crystal; symmetry; system; method; remark; result; lab value
Zn3Al2N4; C2/c; -; GGA-PBEsol; -; computed bandgap energy 1.27 eV; -
InGaSSe; P-6m2; phosphorus on the sulfur site, 1 in 8; PBE+D3(BJ); doubtful: the moment doesn't fit the electron count, so bands are partly filled on this k-mesh; "computed widest band gap in the vicinity of the Fermi level 0.477 eV; computed HOMO-LUMO gap 0.000 eV"; -
TaNb2N3; R32; -; PET-MAD-S 1.6 (machine-learned potential); -; volume per atom 10.9 Å³ per atom; -
tetragonal perovskite SrHfO3; -; (100)-oriented surface, 11.6 Å film; GGA-PBEsol; doubtful: it includes the strain energy of another functional's geometry; surface energy σ 1.30 J m⁻²; -
2H-ZnS; -; (11-20)-oriented surface, 7.6 Å film; HSE06@PBE; -; computed smallest valence-to-conduction band gap at the same k-point 3.937 eV; bulk ZnS (2H, P63mc): band gap 3.91 eV (2 K, gap at Gamma)
hcp Sc; -; (0001)-oriented surface, 10.3 Å film; DFT-LDA; -; D(E) averaged from about 0.2 eV below to about 0.2 eV above E_F 2.743 states/eV per atom; -
Ga4NPAs2; I-4; carbon on the nitrogen site, 1 in 4; SevenNet-l3i5+D3(BJ) (machine-learned potential); -; energy of substitution 0.93 eV; -
TaSiC2; P63mc; (11-20) surface, 4.8 Å film; RPBE; doubtful: it includes the strain energy of another functional's geometry; surface energy σ 1.72 J m⁻²; -
KRb2Au3Sb2; R-3m; -; GGA-PBE; -; ΔH_f -0.46 eV/atom; -
NaLuS2; R-3m; Bi substituting for S, 1 in 14; GGA-PBEsol; -; energy of substitution 4.56 eV; -
InScZnO4; R3m; -; GGA-PBEsol; -; volume per atom 12.5 Å³ per atom; -
CoPtNi2Si4; Pm; -; r2SCAN meta-GGA; -; ΔH_f -0.52 eV/atom; -
ZrWC; P3m1; hafnium on the zirconium site, 1 in 9; DFT-LDA; -; D(E) averaged from about 0.4 eV below to about 0.4 eV above E_F 0.584 states/eV per atom; -
hexagonal CdTe; P63mc; (10-10)-oriented surface, 15.7 Å film; GGA-PBE; doubtful: it includes the strain energy of another functional's geometry; surface energy σ 0.17 J m⁻²; -
Ni2AuIn2; P3m1; (11-20)-oriented surface, 4.3 Å film; GGA-PBEsol; -; D(E) averaged from about 0.2 eV below to about 0.2 eV above E_F 0.670 states/eV per atom; -
tetragonal WSi2; -; gallium on the silicon site, 25% Ga; GGA-PBEsol; -; D(E) averaged from about 0.4 eV below to about 0.4 eV above E_F 0.289 states/eV per atom; -
SnGe3; Cm; neutral Ge vacancy (site 8 of 9), 24-atom cell, Sn-rich; DFT-LDA; -; defect formation energy 2.22 eV; -
TiPd2Te4Se2; P3m1; -; DFT-LDA; -; computed bandgap energy 0.00 eV; -
MoReS2Te2; Imm2; (110)-oriented surface, 10.0 Å film; GGA-PBEsol; -; "avg. NN distance r_NN 2.449 Å; height difference between the highest and lowest nuclei in the film 9.159 Å; shortest interatomic distance 2.273 Å"; -
ThRhGa; P31m; neutral thorium-on-rhodium antisite defect (next to 6 Ga and 3 Th), 27-atom cell; r2SCAN+SOC; -; D(E) averaged from about 0.4 eV below to about 0.4 eV above E_F 0.590 states/eV per atom; -
stishovite (SiO2); P42/mnm; neutral O vacancy, 24-atom cell, O-rich; GGA-PBE; -; defect formation energy 6.22 eV; -
KAlF4; I-4m2; lead on the potassium site, 1 in 8; PET-OMat-S (machine-learned potential); -; energy of substitution 3.35 eV; -
Sc2InAlN4; R-3m; neutral vacant scandium site, 32-atom cell; GGA-PBE; -; "computed widest band gap in the vicinity of the Fermi level 1.589 eV; computed HOMO-LUMO gap 0.000 eV"; -
zinc-blende InP; F-43m; (110) surface, 12.5 Å film; PW91; -; electron affinity (EA) 4.11 eV; electron affinity 4.4 eV ((110) face, derived from the photoelectric threshold)